Simulation summary

When PtCuNi (F-43m) is calculated with GGA-PBE, the frequency of the lowest Γ-point optical mode (negative values denote imaginary frequencies) is 139.1 cm⁻¹.
When Li2BaTa2O7 (I4/mmm) (under uniaxial strain of +0.75% in the [110] direction) is calculated with PBE0@PBE, the calculated direct band gap is 5.021 eV.
We ran SevenNet-l3i5 (machine-learned potential) on PtCd2Zn (P4/mmm) (remark: without LO-TO splitting) and found that its highest-frequency Γ mode without LO–TO splitting is 190 cm⁻¹.
We ran r²SCAN on TiMo2SnTe8 (C2/m) and found that its electronic DOS in a window of about ±0.4 eV centered on the Fermi energy is 0.544 states/eV per atom.
We ran GGA-PBE on BaAg2ZrTe4 (Cmm2) (under uniaxial strain of +2% in the [100] direction) and found that its strain energy is 1.145 meV/atom and its uniaxial normal stress (compression negative) is 0.517 GPa.
We ran r²SCAN on AlTiO3 (P3m1) (at 4.5 GPa) and found that its cell volume per atom is 10.3 A^3/atom.
We ran GGA-PBEsol on cubic lithium bismuthide (Fm-3m) (+2.4% biaxial strain in (001), no Poisson relaxation) and found that its electron effective mass m* is 0.35 m_0.
When β-MnAu (+3% biaxial strain in (111), no Poisson relaxation) is calculated with WC, the electronic DOS in a window of about ±0.4 eV centered on the Fermi energy is 0.592 states/eV per atom and the highest spin moment of any atom is 4.024 μ_B. In experiments on unstrained MnAu (CsCl type, tetragonally distorted at room temperature, P4/mmm), the ordered moment is 4.6 μB (for Mn, extrapolated to 0 K).
When BaCaTi2O6 (P4mm) (biaxially strained by +1.5% in the (001) plane) is calculated with GGA-PBE, the lattice strain perpendicular to the (001) planes is -5.079 %.
When Al4PAs3 (Pmm2) is calculated with GGA-PBEsol, the Voigt–Reuss–Hill shear modulus is 41.01 GPa, the Young's modulus (Voigt–Reuss–Hill average) is 104.2 GPa, the Poisson's ratio νH in the Hill approximation is 0.271, the empirical-model Hv is 6.193 GPa and the speed of sound (longitudinal, polycrystalline) is 6.206 km s⁻¹.
When BaFe2PbO6 (P4/mmm) is calculated with GGA-PBE, the highest spin moment of any atom is 2.875 μ_B.
When hcp palladium (external pressure of 4.5 GPa) is calculated with LDA (VWN), the electronic DOS in a window of about ±0.2 eV centered on the Fermi energy is 2.368 states/eV per atom and the mean magnitude of the group velocity on the Fermi surface is 2.346 10⁵ m/s.
We ran GGA-PBEsol on Sr2NbTiO6 (P4/mmm) (+0.5% biaxial strain in the (001) plane) and found that its length of lattice vector a is 5.619 Å, its c lattice constant is 3.960 Å, its crystallographic density Dx is 5.472 g/cm³, its average distance from each atom to its closest neighbor is 2.144 Å, its minimum distance from Nb to its nearest neighbors is 1.980 Å and its distance from niobium to the furthest atom in its first coordination sphere is 1.995 Å.
We ran r²SCAN on AgMnSnO4 (Pmc21) and found that its highest spin moment of any atom is 3.770 μ_B.
When InGaAl2P3As (Pmm2) is calculated with GGA-PBE, the calculated energy band gap is 1.45 eV.
We ran PET-MAD-S 1.6 (machine-learned potential) on NbO2 (I41/amd) (-1% uniaxial strain along [110]) and found that its strain energy is 0.810 meV/atom and its uniaxial normal stress (compression negative) is -2.191 GPa.
We ran GGA-PBEsol on NbTiGe2 (Pmmm) (in the HfTiGe2 lattice) and found that its average distance from each atom to its closest neighbor is 2.680 Å and its average of the 12 shortest interatomic distances from the Nb site is 2.912 Å.
When Ni8GeSi3 (Imm2) (external pressure of 2 GPa) is calculated with MACE-MPA-0 (machine-learned potential), the cell volume per atom is 11.1 A^3/atom.
We ran GGA-PBEsol on Sr2RuSnO6 (C2/m) and found that its net spin moment is 0.20 Bohr magnetons per atom.
We ran GGA-PBEsol on Ga2AlN3 (Cc) and found that its E_f is -0.91 eV/atom.
When Ti4TaC5 (I4/mmm) is calculated with GGA-PBE (remark: doubtful: it includes the strain energy of another functional's geometry), the E_f is -0.90 eV/atom.
We ran GGA-PBE on CuSb4 (Ccce) (remark: doubtful) and found that its electronic DOS in a window of about ±0.2 eV centered on the Fermi energy is 0.434 states/eV per atom.
When CoPb2TeO6 (Fm-3m) (biaxially strained by +1% in the (001) plane) is calculated with PET-OMat-S (machine-learned potential) (remark: not the ground state), the cell volume per atom is 13.4 A^3/atom. Experiment gives unstrained CoPb2TeO6 (Fm-3m) a volume of 12.82 Å³/atom (diffraction).
We ran r2SCAN+D3(BJ) on SnTiSe4 (P-3m1) and found that its E_f is -0.84 eV/atom.
We ran GGA-PBE on Sn2Ge3SiN8 (C2) (+3.6% biaxial strain in the (001) plane, other dimensions held) and found that its calculated energy band gap is 0.46 eV.
We ran GGA-PBEsol on Sc2AlN3 (C2/m) (under uniaxial strain of -3% in the [100] direction) and found that its distance from nitrogen to the furthest atom in its first coordination sphere is 2.267 Å and its average lateral strain is 0.614 %.
When RuCuAl2 (Cmmm) is calculated with GGA-PBEsol, the E_f is -0.51 eV/atom.
We ran GGA-PBE on ZnSiPAs (R3m) (-2% biaxial strain in the (0001) plane) and found that its D(EF) is 0.302 states/eV per atom, its mean magnitude of the group velocity on the Fermi surface is 4.517 10⁵ m/s, its strain energy is 7.885 meV/atom and its ⟨σ∥⟩ (tension positive) is -2.972 GPa.
When InBNP (P3m1) is calculated with SCAN, the electronic DOS in a window of about ±0.2 eV centered on the Fermi energy is 0.207 states/eV per atom.
When Li2Ag2SeTe (P4mm) is calculated with PBE+D3, the calculated direct band gap is 0.351 eV.
We ran LDA on As4S4TeSe (Imm2) (under uniaxial strain of +3% in the [100] direction) (remark: doubtful: it relaxed to a cell whose proportions differ from the given one's by over 8%) and found that its strain energy is 5.937 meV/atom and its uniaxial normal stress (compression negative) is 2.570 GPa.
We ran r²SCAN on Hf2V2Si3Ge (Pm) (in the Ti2V2Si3Ge lattice) and found that its electronic DOS in a window of about ±0.2 eV centered on the Fermi energy is 0.473 states/eV per atom.